Simulation summary

compound, symmetry, method, result, experimental value
NaSnP, P63mc, DFT (PBEsol), cell length a 3.868 Å; lattice constant c 11.63 Å; D_calc 3.805 g/cm^3; average nearest-neighbor distance 2.712 Å, "a = 3.882, c = 11.68 Å (298 K, powder XRD)"
inverse perovskite K3AuO, -, DFT (PBEsol), cell length a 5.205 Å; D_calc 3.889 g/cm^3; average nearest-neighbor distance 2.818 Å, a = 5.24 Å (diffraction)